Calculated properties

PET-OMAD-S (machine-learned potential) gives In3TiRh4 (P4/mmm) a bulk modulus of 173 GPa.

SOGGA gives CdMg₂STe₂ (C222) a formation energy from the elements of -0.69 eV per atom.

MACE-MPA-0 (machine-learned potential) gives ZrTi₂Ni₃Si₃ (P3m1) (+3% biaxial strain in (0001), no Poisson relaxation) a strain energy per atom of 26.83 meV atom⁻¹ and an average in-plane normal stress (+ tensile, − compressive) of 8.895 GPa.

In the lab, unstrained BaHgSe2 (Pmc21) shows a volume of 30.76 Å³/atom (153 K, diffraction). r2SCAN+D3(BJ)+SOC gives BaHgSe2 (Amm2) (+2% uniaxial strain along [100]) an average volume per atom of 31.4 Å³/atom.

r2SCAN gives Hf₂WPd (P4/mmm) a formation energy from the elements of -0.36 eV per atom.

r2SCAN predicts that Mg₄CdZnS₆ (P2/m) has a wavenumber of the lowest-lying optical phonon at the Brillouin zone centre (negative if imaginary) of 61.94 cm-1.

PBEsol predicts that La4Sc (R-3m) has a formation energy from the elements of 0.04 eV per atom.

HSE06 predicts that CaC₂N₂Se₂ (C2/c) (+1.2% axial strain in the [010] direction) (remark: without LO-TO splitting) has a highest Γ-point phonon frequency of 2124 cm-1.

As measured, unstrained Ti3N4 (phase not stated) has an optical gap of 0.93 eV. HSE06 predicts that Ti3N4 (C2/m) (on the lattice of Hf3N4) has a calculated energy band gap of 1.36 eV.

PBEsol gives RbPtO₆Cl (P312) (remark: doubtful) a directional harmonic mean hole mass ⟨1/mh*⟩⁻¹ of 5.759 m0.

evGW0@r2SCAN predicts that Cd₂HgZnS₄ (R3m) (+2% axial strain in the [1-100] direction) has a calculated energy band gap of 1.51 eV.

HSE06 predicts that Ti₄WRu₃ (P4/mmm) (cell parameters taken from Ti₄WCo₃) (remark: doubtful) has an electronic DOS in a window of about ±0.2 eV centered on the Fermi energy of 0.389 states/eV per atom.